crystal, space group, system, theory, remark, computed least direct gap [eV], experiment
tetragonal Ru₂Ge₃, "P-4c2, tetragonal", r2SCAN-optimized structure, HISS, -, 0.92, "band gap = 0.34 eV (high-temperature, thermal gap)"
orthorhombic Cs₂ZnSn₃Se₈, "P2₁2₁2₁, orthorhombic", structure relaxed with r2SCAN+rVV10, "G0W0 from r2SCAN, plus r2SCAN's shift by spin-orbit coupling", -, 2.40, band gap = 2.12 eV (orthorhombic)
cubic SrF₂, "Fm-3m, cubic", -, HSE, -, 9.06, -
orthorhombic Cs₃Cu₂I₅, "Pnma, orthorhombic", structure relaxed with r2SCAN+rVV10, HSE06 with spin-orbit coupling, -, 3.68, band gap = 3.8 eV (single crystal)
B1 CaO, -, -, rVV10, -, 3.97, "smallest direct gap = 6.88 eV (NaCl type, single crystal, 2 K, direct gap at X point)"
orthorhombic Bi₂ZnB₂O₇, "Pba2, orthorhombic", -, PBE0, -, 4.69, -
monoclinic Cs₂SnP₂Se₆, "P2₁/c, monoclinic", structure relaxed with r2SCAN+rVV10, "G0W0 from r2SCAN, plus r2SCAN's shift by spin-orbit coupling", -, 3.28, band gap = 2.06 eV (monoclinic)
half-Heusler DyNiSb, -, r2SCAN-optimized structure, DD-r2SCANH, 4f levels left out, 1.53, -
trigonal Rb₃Sb₂Br₉, "P-3m1, trigonal", structure relaxed with r2SCAN+rVV10, PBE0, -, 2.96, optical gap = 2.48 eV (at an unstated temperature)
double perovskite Ba₂NiWO₆, -, -, PBE0, -, 5.49, "band gap = 3.2 eV (powder, UV-visible diffuse reflectance)"
tetragonal rutile SnO₂, -, r2SCAN-optimized structure, G0W0 from HSE06, -, 3.82, band gap = 3.6 eV (n-type)
cerussite (PbCO3), Pnma, -, HSE, -, 4.90, band gap = 4.4 eV
tetragonal CsPb₂Br₅, -, structure relaxed with r2SCAN+rVV10, HSE06 with spin-orbit coupling, -, 3.48, -
cubic CsPbCl₃, "Pm-3m, cubic", structure relaxed with r2SCAN+rVV10, an optimally tuned hybrid with spin-orbit coupling, -, 2.35, -
scheelite SrWO₄, -, -, r2SCAN0, -, 7.32, -
trigonal ZrSeS, "P3m1, trigonal", structure relaxed with r2SCAN+rVV10, B3LYP, it relaxed far from the starting structure, 2.39, -
monoclinic GdCd₄O(BO₃)₃, "Cm, monoclinic", r2SCAN-optimized structure, B3LYP, -, 4.12, -
monoclinic Tl₂Hg₃Se₄, "C2/c, monoclinic", structure relaxed with r2SCAN+rVV10, evGW0, -, 2.09, optical gap = 1.57 eV (at an unstated temperature)
MgBr2, P-3m1, -, PBE+D3, -, 4.37, band gap = 8.2 eV
rock-salt LiCl, "Fm-3m, cubic", -, r2SCANh, -, 8.01, "band gap = 9.4 eV (rock salt, mostly low-temperature values)"
monoclinic K₂FeGe₃Se₈, "P2₁, monoclinic", structure relaxed with r2SCAN+rVV10, r2SCANh, -, 1.78, band gap = 1.95 eV (monoclinic)
AlVTe2O8, P21/c, on the r2SCAN+rVV10 structure, HSE06 with spin-orbit coupling, -, 3.93, band gap = 2.9 eV (UV-vis diffuse reflectance)
monoclinic Ba₂V₂Te₂O₁₁, "P2₁/m, monoclinic", -, PBE0, -, 5.47, -
cubic BaSnO₃, -, -, "HSE06, corrected for spin-orbit coupling", -, 2.99, "smallest direct gap = 3.5 eV (cubic perovskite, approximate)"